{"formula": "Al3Ru2Re3V2", "sg": "R-3m", "case": "non-spin-polarized", "xc": "r2SCAN", "volume per atom [Å^3/atom]": 14}
{"formula": "Ca2VO4", "sg": "I4/mmm", "xc": "r2SCAN+U", "volume per atom [Å^3/atom]": 12}
{"formula": "Ba2CuF6", "sg": "Cmce", "xc": "r2SCAN+rVV10", "volume per atom [Å^3/atom]": 15, "expt.": "volume 15.09 Å³/atom (diffraction)"}
{"formula": "Cr2Mn2CuO8", "sg": "Imm2", "xc": "r2SCAN", "volume per atom [Å^3/atom]": 11}
{"formula": "Bi2Ca", "sg": "Cmmm", "xc": "r2SCAN", "volume per atom [Å^3/atom]": 31, "expt.": "Bi2Ca (Cmcm): volume 30.82 Å³/atom (diffraction)"}
{"formula": "Sr2SbI", "sg": "I41/amd", "xc": "r2SCAN+rVV10", "volume per atom [Å^3/atom]": 39}
{"formula": "LiMn2FeO4", "sg": "Pmn21", "xc": "HSE06", "volume per atom [Å^3/atom]": 12}
{"formula": "TiBeCa3N4", "sg": "P-1", "xc": "r2SCAN", "volume per atom [Å^3/atom]": 14}
{"formula": "C8O4Se2", "sg": "Pnnm", "xc": "r2SCAN+D4", "volume per atom [Å^3/atom]": 15, "expt.": "volume 15.39 Å³/atom (diffraction)"}
{"formula": "CuMnO3", "sg": "Cmmm", "xc": "r2SCAN", "volume per atom [Å^3/atom]": 10}
{"formula": "NbI2Cl2", "sg": "Immm", "xc": "r2SCAN+rVV10", "volume per atom [Å^3/atom]": 30}
{"formula": "MoScSr2O6", "sg": "P-1", "xc": "r2SCAN+U", "volume per atom [Å^3/atom]": 13}